DFT results

compound; space group; functional; result; observed
tetragonal ScMnBe; P4_122; r²SCAN; "ρ 4.03 g/cc; energy of cohesion 3.81 eV per atom; density of states at the Fermi level 0.921 per eV per atom"; -
tetragonal ordered Rb0.5K1.5S; P-4m2; r²SCAN; net spin moment 0.0 Bohr magnetons per atom; -
rhombohedral Eu3SnI8; R-3m; r²SCAN+U, with Eu²⁺ and U = 5 eV; energy gap Eg including the 4f states at the r2SCAN+U level 2.20 eV; -
tetragonal MgB2Se4; I-4; r²SCAN+rVV10; net spin moment 0.0 Bohr magnetons per atom; -
hexagonal LiY2Ir3; P6_3/mmc; r²SCAN; bulk modulus B0 151 GPa; -
melanothallite (Cu2OCl2); -; r²SCAN+rVV10; computed electronic band gap 1.1 eV; -
Cs2AgAuCl6; C2/c; r²SCAN+rVV10; computed direct band gap 0.39 eV; -
delafossite LaCuO2; R-3m; PBE; enthalpy of formation -2.3 eV per atom; -
AgAl3S5; Cm; r²SCANh; enthalpy of formation -1.1 eV per atom; -
gamma-Cd(OH)2; -; r²SCAN+D3; enthalpy of formation -1.2 eV per atom; Cd(OH)2 (hexagonal, P-3m1): formation enthalpy = -560.7 kJ/mol (298 K)
tetragonal Li2MoO4; I-42d; r²SCAN; average volume per atom 12 Å³/atom; Li2MoO4 (R-3): volume = 13.49 Å³/atom (150 K, diffraction)
PbSn2BrF5; P4mm; HSE06; computed electronic band gap 3.2 eV; -
cubic CsZnCl3; Pm-3m; evGW0; computed electronic band gap 4.0 eV; -
rhombohedral LiAcTc2O6; R-3; r²SCAN; "ρ 7.27 g/cc; formation energy with respect to competing phases 43 meV atom⁻¹; energy of cohesion 5.74 eV per atom"; -
rhombohedral MgMn2TiO6; R3; r²SCAN+U; average volume per atom 10 Å³/atom; -
EuCuScS3; Cmcm; r²SCAN+rVV10; average volume per atom 19 Å³/atom; -